DFT results

crystal, space group, system, theory, remark, result, measured
orthorhombic La₂ScTa, "Pmm2, No. 25", -, vdW-DF-cx, -, formation energy 0.5 eV per atom, -
monoclinic Hg₄Te₂SeS, "Cm, No. 8", -, PET-OMAD-S (machine-learned potential), -, formation energy 0.0 eV per atom, -
body-centered tetragonal indium, -, -, PET-OMat-S (machine-learned potential), -, volume 28 Å³ per atom, volume = 26.14 Å³/atom (diffraction)
α-cristobalite SiO2, P41212, -, HSE06, -, calculated smallest direct gap 7.337 eV, "SiO2 (P42/mnm): optical gap = 8.75 eV (single crystal, 290 K, optical absorption threshold)"
orthorhombic Cr₁₀In₂SnGe₃, "Fmm2, No. 42", -, PBE, -, lattice constant a 4.847 Å; lattice constant b 14.46 Å; lattice constant c 13.85 Å, -
cubic Ca₃Pb, "Pm3̄m, No. 221", "(110) biaxial strain, ε = +1%", r2SCAN, -, density 4.157 g/cm³; mean distance to the nearest neighbour 3.559 Å; shortest distance from Ca to its first shell of neighbours 3.559 Å; longest distance from Ca to its first shell of neighbours 3.604 Å; strain normal to the (110) plane -0.258 %, -
monoclinic Zn₂SiGeP₄, "Pc, No. 7", -, PBEsol, -, calculated smallest direct gap 1.241 eV, -
monoclinic InSbSeTe₂, "Cm, No. 8", -, r2SCAN, -, calculated band gap 0.3 eV, -
monoclinic Zr₂TiGeO₈, "Cm, No. 8", "(100) biaxial strain, ε = +1%", LDA, -, "energy relative to the unstrained cell 1.804 meV/atom; mean in-plane stress, positive in tension 2.189 GPa", -
brannerite-type zinc metavanadate, -, "(001) biaxial strain, ε = -0.8%", r2SCAN, -, calculated smallest direct gap 2.543 eV, "unstrained ZnV2O6 (C2/m): smallest direct gap = 2.6 eV (powder, diffuse reflectance)"
trigonal MgCd₂Zn₅Se₈, "P3m1, No. 156", -, PBEsol, -, mean electron effective mass 0.08 electron masses, -
rhombohedral Cd₂SeTe, "R3̄m, No. 166", -, PBEsol, -, volume 25 Å³ per atom, -
L12 Ni₃Pd, "Pm3̄m, No. 221", -, PBEsol, doubtful, mean Fermi velocity 2.450 10⁵ m/s, -
hexagonal TaVN₂, "P6̄m2, No. 187", pressure: 6 GPa, revTPSS, -, density of states within about 0.2 eV of the Fermi level 0.074 states/eV per atom, -
Ti, Fm-3m, +1.5% biaxial strain in the (110) plane, PBE, -, "density of states within about 0.2 eV of the Fermi level 1.756 states/eV per atom; mean Fermi velocity 3.297 10⁵ m/s; energy relative to the unstrained cell 3.028 meV/atom; mean in-plane stress, positive in tension 2.652 GPa", -
platinum, -, -, EAM (force field), -, shear modulus (Hill average) 62.13 GPa; Young's modulus (Hill average) 173.6 GPa; elastic constant C11 341.8 GPa; elastic constant C12 250.0 GPa; elastic constant C44 76.09 GPa; Poisson's ratio (Hill average) 0.397, "shear modulus = 61 GPa (fcc), Young's modulus = 172 GPa (fcc), C11 = 347 GPa (fcc), C12 = 251 GPa (fcc), C44 = 76.5 GPa (fcc), Poisson's ratio = 0.397 (fcc, 298 K, annealed)"